r2SCAN run on YAg2ScSe4 (P2/m) finished: field gradient Vzz (Y) = 1.83 ×10²¹ V/m², field gradient's asymmetry (Y) = 0.30, field gradient Vzz (Sc) = 0.62 ×10²¹ V/m², field gradient's asymmetry (Sc) = 0.67, quadrupole coupling size (Sc) = 3.31 MHz, highest NQR line (Sc) = 0.676 MHz
r2SCAN+U run on CuSeO3 (P21/c) finished: mean Bader basin volume (Cu) = 9.9 Å³, mean Bader basin volume (Se) = 16.1 Å³, mean Bader basin volume (O) = 13.8 Å³
r2SCAN run on TaNbMoCr (#216) finished: unscreened plasma energy of free electrons = 6.22 eV, lowest plasmon = 10.94 eV, sunlight absorbed by an opaque piece = 37 %, daylight through a 10 nm film = 17 %, mean interband ε2 from 800 to 2500 nm = 40
r2SCAN run on YTa2Ru3 (#123) finished: net magnetic moment = 0.0 μB per atom
r2SCAN run on LaAgSn2 (Cmcm) finished: states at the Fermi level per eV per atom of its element (La 5d) = 0.56, states at the Fermi level per eV per atom of its element (La 4f) = 0.17, states at the Fermi level per eV per atom of its element (Ag 4d) = 0.049, states at the Fermi level per eV per atom of its element (Sn 5s) = 0.079, states at the Fermi level per eV per atom of its element (Sn 5p) = 0.27
r2SCAN run on K3LiPu2O9 (P-3m1) finished: volume = 14 Å³ per atom
r2SCAN run on Ti5Ta2Co2Zn (P4/mbm) finished: reflectance (450 nm) = 53 %, reflectance (550 nm) = 54 %, reflectance (633 nm) = 57 %, reflectance (650 nm) = 57 %
r2SCAN run on PdAu6Zn8 (R-3) finished: permittivity at 633 nm (ε1) = -18, permittivity at 633 nm (ε2) = 13
r2SCAN+rVV10 run on CsSnTaS5 (#2) finished: theoretical least direct gap with spin-orbit coupling = 1.30 eV
r2SCAN+rVV10 run on RbMnTe2 (#119) finished: net magnetic moment = 1.0 μB per atom
r2SCAN+rVV10 run on C15H12N2O2 (P21) finished: energy above hull = 225 meV/atom, cohesive energy = 5.23 eV/atom, density = 1.47 g/cm³
r2SCAN+U run on MnBPO4(OH)2 (P3121) finished: electron density of states mass = 0.35 m_e, effective density of conduction states at 300 K = 5.3e+18 per cm³, distance to the next conduction band of its spin = 0.50 eV, distance to the conduction bottom of the other spin = 0.10 eV, hole mass = 39 m_e, hole density of states mass = 11 m_e
r2SCAN+rVV10 shifted to the HSE06 gap run on K2ZnTiSe4 (I-4) finished: theoretical onset above band gap = 0.21 eV, onset of direct absorption at 10 per μm = 2.78 eV, direct absorption at 589 nm = 0.00 per μm, efficiency of an ideal solar cell 0.5 μm thick by direct absorption = 11.3 %
r2SCAN run on Tl2PbOsO6 (#148) finished: volume = 15 Å³ per atom
r2SCAN+rVV10 run on CaZnBi2 (#139) finished: shear modulus = 20.0 GPa, Young's modulus = 51.7 GPa, Poisson ratio = 0.29, density = 8.02 g/cm³, hydrostatic bulk modulus = 38.4 GPa, universal anisotropy index = 1.0
r2SCAN run on Lu2CdS4 (Fd-3m) finished: mean Bader charge (Lu) = 2.01 e, mean Bader charge (Cd) = 1.01 e, mean Bader charge (S) = -1.26 e
r2SCAN run on marcasite-type RuAs2 (Pnnm) finished: mean electron effective mass = 0.77 electron masses
r2SCAN run on La2Co3Ru (#8) finished: states at the Fermi level = 0.74 per eV per atom
r2SCAN run on Sr2AgIn7 (#115) finished: absorption of a small sphere in water (400 to 700 nm) = 12 μm²/μm³, absorption of a small sphere in water (700 to 1350 nm) = 5.0 μm²/μm³
r2SCAN run on ScGe (Immm) finished: absorption of a small sphere in water (400 to 700 nm) = 14 μm²/μm³, absorption of a small sphere in water (700 to 1350 nm) = 6.1 μm²/μm³
r2SCAN+rVV10 run on MoSe2 (molybdenum(IV) selenide) (#187) finished: mean Bader basin volume (Mo) = 13.8 Å³, mean Bader basin volume (Se) = 25.0 Å³
r2SCAN run on MnPt2Cu (#139) finished: log moment slope with log volume = 0.48, hydrostatic bulk modulus = 192 GPa
r2SCAN run on AgAl2 (#164) finished: elastic constant (C11) = 144 GPa, elastic constant (C12) = 55.7 GPa, elastic constant (C13) = 84.9 GPa, elastic constant (C33) = 167 GPa, elastic constant (C44) = 63.7 GPa, elastic constant (C14) = -2.3 GPa
r2SCAN+U run on Bi2MnF12 (#1) finished: magnetisation = 0.17 T
r2SCAN run on Zr2Cu2Ag (#127) finished: reflectance (450 nm) = 52 %, reflectance (550 nm) = 47 %, reflectance (633 nm) = 50 %, reflectance (650 nm) = 51 %
r2SCAN run on Li2Ga3SbO8 (#166) finished: mean Bader charge (Li) = 0.90 e, mean Bader charge (Ga) = 1.97 e, mean Bader charge (Sb) = 3.01 e, mean Bader charge (O) = -1.34 e
r2SCAN run on Y2Sc3Ru2 (#12) finished: plasma frequency = 2.39 eV, rms Fermi velocity = 2.28 ×10⁵ m/s, resistivity times mean free path = 21.2 ×10⁻¹⁶ Ω m², lowest plasma frequency = 1.97 eV, highest plasma frequency = 2.63 eV, resistivity times mean free path along best axis = 18.5 ×10⁻¹⁶ Ω m²
r2SCAN+rVV10 run on Cs5AcO4 (#12) finished: volume = 28 Å³ per atom
r2SCAN+rVV10 shifted to the HSE06 gap run on MoTe2 (P-6m2) finished: refractive index at 589 nm (across c) = 5.32, refractive index at 589 nm (along c) = 3.89 [observed: MoTe2 (2H, P63/mmc): refractive index 4.84 (at 1550 nm, in the basal plane, spectroscopic ellipsometry), refractive index 3.3 (at 1550 nm, along c, spectroscopic ellipsometry)]
r2SCAN run on Zr2Zn3Al (#194) finished: plasma frequency = 1.88 eV, rms Fermi velocity = 2.64 ×10⁵ m/s, resistivity times mean free path = 39.0 ×10⁻¹⁶ Ω m², lowest plasma frequency = 1.74 eV, highest plasma frequency = 2.13 eV, resistivity times mean free path along best axis = 30.1 ×10⁻¹⁶ Ω m²
r2SCAN+rVV10 run on SnBi (#12) finished: width of hyperbolic range = 0.00 eV, mean interband ε2 from 800 to 2500 nm = 60
r2SCAN run on Ta4Nb4Mo3 (C2/m) finished: nearest neighbours (Nb–Mo) = 2.74 Å, nearest neighbours (Ta–Mo) = 2.76 Å